First-principles data

Compound, Space group, Case, Theory, Result, measured
Tl₂CuScBr₆, Fm3̄m, -, HSE06, theoretical band gap 3.36 eV, -
chalcopyrite MgGeP₂, -, -, r2SCAN, formation energy -0.40 eV/atom, -
La₂PtGeI₂, P3m1, -, r2SCAN+D4, net magnetic moment 0.00 μB/atom, -
ScVB4, Immm, -, PBEsol, resistivity at 300 K of a square wire 8 nm wide 33.2 μΩ cm, -
La₂Ni₁₂P₅, P2₁/m, -, r2SCAN, root-mean-square Fermi velocity 1.59 10⁵ m/s, -
AgF, Cmcm, -, r2SCAN, theoretical band gap 0.00 eV, AgF (Fm-3m): band gap 2.8 eV (4.8 K)
ZnGa, R-3m, -, r2SCAN+rVV10, highest plasma frequency of any direction 11.69 eV; difference between the highest and the lowest plasma frequency 3.28 eV, -
BeCN2, Cmc21, -, "HSE06, of the electrons alone, at long wavelengths", birefringence 0.676; refractive index 2.189, -
elpasolite Cs₂NaBiBr₆, -, -, r2SCAN+rVV10, formation energy -1.56 eV/atom, -
BaMg2NiH8, P-3m1, -, r2SCAN+rVV10, net magnetic moment 0.00 μB/atom, -
Y₂GeI₂, P3̄m1, -, r2SCAN+rVV10, mean electron effective mass 0.35 m_e, -
LiLuHg₆, P6̄m2, -, linear response in PBEsol, electron-phonon coupling λ 0.62, -
BaFe4Sb12, Im-3, -, r2SCAN, net magnetic moment 0.00 μB/atom, -
Y₂RuSi₂, C2/m, -, r2SCAN, density 5.63 g/cm³; energy above competing phases -6 meV/atom; cohesive energy 5.70 eV/atom; states at Fermi level 0.51 per eV per atom, -
Ag₂Te, P2₁/c, -, the Wannier-Mott model (on r2SCAN's masses and permittivity), radius of the exciton by the Wannier-Mott model 75.0 Å; binding energy of the exciton by the Wannier-Mott model 0.009 eV, -
KCu₂S₂, I4/mmm, "wavelength: 1494, thickness: 10", r2SCAN+rVV10, contrast of the reflectance between polarisations at 1494 nm 45 points, -
LiAlTe₂, Pna2₁, -, r2SCAN, volume 30.4 Å³/atom, -
CaHF, P4/nmm, -, r2SCAN, net magnetic moment 0.00 μB/atom, -
1T-GeS₂, P3̄m1, -, HSE06, theoretical band gap 1.46 eV, "GeS2 (amorphous): optical gap 3.2 eV (298 K, approximate)"
Cs2KZnH5, I4/mcm, -, r2SCAN+rVV10, net magnetic moment 0.00 μB/atom, -
MgB2C2, Pnnm, -, r2SCAN, density 2.53 g/cm³; energy above competing phases -113 meV/atom; cohesive energy 6.09 eV/atom, -
IClF₂, Pnma, -, r2SCAN+D4, density 3.58 g/cm³; energy above competing phases 98 meV/atom, -
delta-LiAlO₂, -, -, r2SCAN, volume 7.8 Å³/atom, "LiAlO2 (P41212): volume 10.43 Å³/atom (345 K, diffraction)"
double perovskite Rb₂AgSbCl₆, -, -, r2SCAN+rVV10, "hole mass in the heaviest direction 0.40 mₑ; holes' distance to the next band at their edge 1.31 eV; electrons' least distance to the next band, among the states near their edge 1.90 eV; holes' least distance to the next band, among the states near their edge 1.21 eV; greatest mass of either carrier in any direction 0.40 mₑ; greater of the two carriers' density-of-states masses 1.07 mₑ", -